First-principles data

We ran r2SCAN+rVV10 on Y5Ru2Te2 (Cmcm) and found that its atomic volume is 26 Å^3/atom.

We ran r²SCAN on CaLaRh2In4 (Amm2) and found that its atomic volume is 23 Å^3/atom.

When monoclinic ScSbO$_4$ (C2/c) is calculated with r²SCAN, the atomic volume is 11 Å^3/atom.

We ran r2SCAN+rVV10 on rhombohedral Sn$_7$TeBr$_{12}$ (R$\bar{3}$) and found that its atomic volume is 37 Å^3/atom.

We ran r²SCAN on triclinic PdAm(IO$_3$)$_4$ (P1) and found that its atomic volume is 16 Å^3/atom.

When hexagonal Ba$_3$Sr (P$\bar{6}$m2) is calculated with r²SCAN, the atomic volume is 64 Å^3/atom.

We ran r²SCAN on monoclinic CaCuGe$_2$O$_6$ (P2$_1$/c) and found that its atomic volume is 12 Å^3/atom. As measured, it has a volume of 11.71 Å³/atom (150 K, diffraction).

We ran r²SCAN on monoclinic CsO$_3$ (caesium ozonide) (P2$_1$/c) and found that its atomic volume is 20 Å^3/atom.

We ran r2SCAN+rVV10 on trigonal Sn$_2$GeSe$_3$ (P3m1) and found that its atomic volume is 26 Å^3/atom.

We ran r²SCAN on Ta6WFe (I4/mmm) and found that its atomic volume is 17 Å^3/atom.

When monoclinic Hf$_3$Zr$_4$P$_8$ (C2/m) is calculated with r²SCAN, the atomic volume is 19 Å^3/atom.

When ScTaIr2 (P4/mmm) is calculated with r²SCAN, the atomic volume is 16 Å^3/atom.